Simulation summary

- CrTiN2 (R-3m): r²SCAN theoretical bandgap energy 0.00 eV
- Cd5TeS4 (I-4): HSE theoretical bandgap energy 1.90 eV; vs lab value: CdS0.8Te0.2 (alloy, wurtzite, P63mc): optical gap = 2.0 eV (film, direct allowed transition, optical transmission)
- MgCdO2 (Pna2_1): r²SCANh theoretical bandgap energy 2.70 eV
- InTe (R3m): an optimally tuned hybrid with spin-orbit coupling theoretical bandgap energy 0.91 eV; vs lab value: InTe (I4/mcm): band gap = 0.22 eV (polycrystal, optical absorption)